How well do first-principles methods describe SrIr2 (Fd-3m)?

### Bulk modulus
| source | value | notes |
|---|---|---|
| PET-OMAD-S (machine-learned potential) | 156.6 GPa | calculated |
| r²SCAN | 160 GPa | calculated |
| PBEsol | 166.8 GPa | calculated |
| lab | 148.7 GPa | cubic Laves phase C15 (MgCu2 type) |